DFT results

rev-vdW-DF2 predicts that Hg2O (Pn-3m) has an atomic volume of 24.1 A^3/atom.
PET-OMAD-S (machine-learned potential) gives Ga2PtLi (Fm-3m) an atomic volume of 14.1 A^3/atom. In the lab, Ga2PtLi (Fm-3m) shows a volume of 13.87 Å³/atom (diffraction).
PBEsol gives LiAgCl2 (R3m) a calculated band-gap energy of 2.22 eV.
GFN1-xTB (tight binding) gives silicon carbide (SiC) (R-3m) (remark: without LO-TO splitting) a top zone-centre optical mode of 835 cm-1. In experiments on SiC (3C (zinc blende), F-43m), the highest zone-centre phonon is 797.5 cm⁻¹ (292 K, FTIR reflectance).
PET-MAD-S 1.6 (machine-learned potential) gives Hf2SeSCl4 (P4/mmm) a frequency of the lowest Γ-point optical mode (negative values denote imaginary frequencies) of -56.93 cm-1.
PBE gives tin dioxide (SnO2) (P6222) an atomic volume of 23.2 A^3/atom. When SnO2 (P42/mnm) is measured, the volume is 11.91 Å³/atom (diffraction).
r²SCAN gives SnSi11 (C222) a cell length a of 2.717 angstrom, a lattice parameter b of 6.857 angstrom, a length of lattice vector c of 21.00 angstrom, a mass per unit volume of 3.630 g/cm^3, a ⟨d_NN⟩ of 2.494 angstrom and a shortest Sn–neighbor distance in the first coordination shell of 2.717 angstrom.
LDA predicts that InBSb2 (P3m1) has an atomic volume of 24.8 A^3/atom.
PBE gives CaPt2Al9 (P6/mmm) (+2% biaxial strain in the (0001) plane, other dimensions held) a ⟨d_NN⟩ of 2.668 angstrom, a shortest Ca–neighbor distance in the first coordination shell of 3.539 angstrom and a distance from Ca to its farthest first-shell neighbor of 3.539 angstrom.
r²SCAN+rVV10 predicts that Zn4Cu4AsP3 (P-43m) (+1.5% biaxial strain in the (001) plane) has a calculated band-gap energy of 0.00 eV.
PW91 gives LiInO (P4/mmm) a density of states N(E) averaged over approximately E_F ± 0.4 eV of 0.180 states/eV per atom.
LDA predicts that AlNiTi (Amm2) (+2% uniaxial strain along [010]) has a calculated band-gap energy of 0.00 eV.
rVV10 predicts that ZrSi4C3Ge2 (P3m1) has a mass per unit volume of 4.217 g/cm^3, a ⟨d_NN⟩ of 2.117 angstrom, a cell length a of 3.093 angstrom, a length of lattice vector c of 18.30 angstrom and an average distance from the Zr site to its first coordination shell of 2.217 angstrom.
GFN1-xTB (tight binding) predicts that TiSi3C4 (P3m1) (at 3 GPa) has an atomic volume of 11.1 A^3/atom.
PBE gives Al2GaN3 (P3m1) an atomic volume of 11.0 A^3/atom.
PET-MAD-S 1.6 (machine-learned potential) gives PbBa2GeF12 (C2/m) (-4.5% uniaxial strain along [010]) an atomic volume of 14.8 A^3/atom.
PBE gives a 2D sheet of lead(II) oxide (PbO) (+1.5% uniaxial strain in its plane, at right angles to a shortest lattice vector) a ⟨d_NN⟩ of 2.343 angstrom, a thickness t measured between outermost atomic centres of 2.395 angstrom, a shortest Pb–neighbor distance in the first coordination shell of 2.343 angstrom, a distance from Pb to its farthest first-shell neighbor of 2.361 angstrom and a resulting in-plane strain in the transverse direction of -1.514 %.
PBE+D3(BJ) predicts that sulfur (S) (Pbam) has an atomic volume of 20.6 A^3/atom. Measurements on S (Fddd) find a volume of 26.15 Å³/atom (293 K, diffraction).
optB86b-vdW gives Ni2PtMn (C2/m) (remark: doubtful: it includes the strain energy of another functional's geometry) a formation energy per atom of -0.07 eV/atom.
HSE06@PBE predicts that Mo3WSe2Te6 (Pm) (+1% biaxial strain in the (001) plane) has a calculated band-gap energy of 1.08 eV.
PBEsol gives silver metasilicate (Ag2SiO3) (P21/m) (on the lattice of Ag2CO3) a density of states N(E) averaged over approximately E_F ± 0.4 eV of 0.061 states/eV per atom.
PBE gives niobium arsenide (NbAs) (Fm-3m) a density of states N(E) averaged over approximately E_F ± 0.2 eV of 0.925 states/eV per atom and an average Fermi velocity of 5.249 10⁵ m/s.
LDA predicts that L12 yttrium trialuminide has an atomic volume of 18.4 A^3/atom.
PBEsol predicts that C40 vanadium digermanide has a mass per unit volume of 7.635 g/cm^3, a ⟨d_NN⟩ of 2.577 angstrom, a cell length a of 4.752 angstrom, a length of lattice vector c of 6.546 angstrom and an average distance from the Ge site to its 10 nearest neighbors of 2.677 angstrom. When it is measured, a = 4.806, c = 6.634 Å (C40 (CrSi2 type), metastable, synthesized at high pressure, X-ray powder diffraction).
PBEsol predicts that Li2Br3 (R-3c) (at 2 GPa) has a calculated band-gap energy of 0.00 eV.
PBEsol predicts that Sc3Al2InN6 (P-1) (P-1 order with 43% unlike pairs) has an average electron effective mass of 0.53 m_e.
MEAM (force field) gives Co5Fe3 (Amm2) a frequency of the lowest Γ-point optical mode (negative values denote imaginary frequencies) of 121.0 cm-1.
PET-OMat-S (machine-learned potential) gives CuMgPCl (P4/mmm) (remark: without LO-TO splitting) a top zone-centre optical mode of 359 cm-1.
PBE gives LuY3O6 (R3) (+1.2% biaxial strain in the (0001) plane) a strain along the (0001) plane normal of -1.142 %.
PBE+U gives VNiO3F (P21/m) an atomic volume of 10.8 A^3/atom.
PBEsol gives Cd3MgS2Se2 (Amm2) (-1.2% biaxial strain in the (010) plane) a calculated band-gap energy of 1.06 eV.
PBE gives TaAuN2 (R-3m) a formation energy per atom of -0.45 eV/atom.